Q: What does DFT-LDA give for a (010)-oriented W2TaTi surface (Cmm2, No. 35) (4.5 Å film)?
A: The vacuum work function is 4.84 eV.

Q: What does vdW-DF-cx give for NiTi2HfSi4 (Pm, No. 6)?
A: The electronic density of states near the Fermi level (within about 0.4 eV) is 0.553 states/eV per atom.

Task: estimate the rev-vdW-DF2 result for the Bi_Na (q = 0) defect in Bi3Na (P63/mmc, No. 194) (24-atom cell, Bi-rich) (remark: doubtful: it includes the strain energy of another functional's geometry).
Answer: formation energy E_f 1.04 eV

Task: estimate the DFT (PBEsol) result for CoTiSi (Pnma, No. 62).
Answer: lattice parameter a 6.056 angstrom, b lattice parameter 3.675 angstrom, length of lattice vector c 6.812 angstrom, ρ 5.910 g/cm³, mean nearest-neighbour distance 2.369 angstrom and minimum interatomic distance 2.260 angstrom
Measurements on it find a = 6.1 Å (powder, Guinier X-ray diffraction, on the paper's own axes).

Q: What does DFT (PBEsol) give for the (010) surface of Al3InP2Sb2 (Cm) (4.2 Å film)?
A: The conduction band minimum below the vacuum level is 3.55 eV.

Q: What does DFT (r2SCAN) give for a (100)-oriented FeNi surface (Pmmn, No. 59) (7.5 Å film)?
A: The vacuum work function is 4.10 eV.

Q: What does PET-OMat-S (machine-learned potential) give for thortveitite-type In2Ge2O7 (C2/m, No. 12)?
A: The cell volume per atom is 13.5 Å³ per atom.
When it is measured, the volume is 12.54 Å³/atom (diffraction).

Q: What does GFN1-xTB (tight binding) give for GeSi6 (P1, No. 1)?
A: The calculated largest energy gap near the Fermi level is 0.434 eV and the calculated energy separation between the highest filled and lowest empty states is 0.434 eV.

Q: What does DFT (PBEsol) give for a (100)-oriented AuRbI3 surface (C2/m, No. 12) (17.6 Å film)?
A: The ionization energy is 4.89 eV.

Task: estimate the DFT (r2SCAN) result for the Ge_As defect (next to 4 Al) in Al5GaN3As3 (P3m1, No. 156) (1 in 12).
Answer: lattice parameter a 3.536 angstrom, length of lattice vector c 17.62 angstrom, average bond length at the dopant site (4 nearest neighbors) 2.381 angstrom and relative change in volume per atom -0.245 %

Q: What does DFT (PBE) give for CoAg3 (Pm-3m) (remark: not the ground state)?
A: The ρ is 9.640 g/cm³, the mean nearest-neighbour distance is 2.856 angstrom, the lattice parameter a is 4.039 angstrom, the average distance from Ag to its 12 nearest neighbors is 2.856 angstrom and the average distance from Co to its 12 nearest neighbors is 2.856 angstrom.

Task: estimate the DFT (PBEsol) result for a (001)-oriented Hg2Mg surface (I4/mmm, No. 139) (8.8 Å film) (remark: doubtful).
Answer: electronic density of states near the Fermi level (within about 0.2 eV) 0.453 states/eV per atom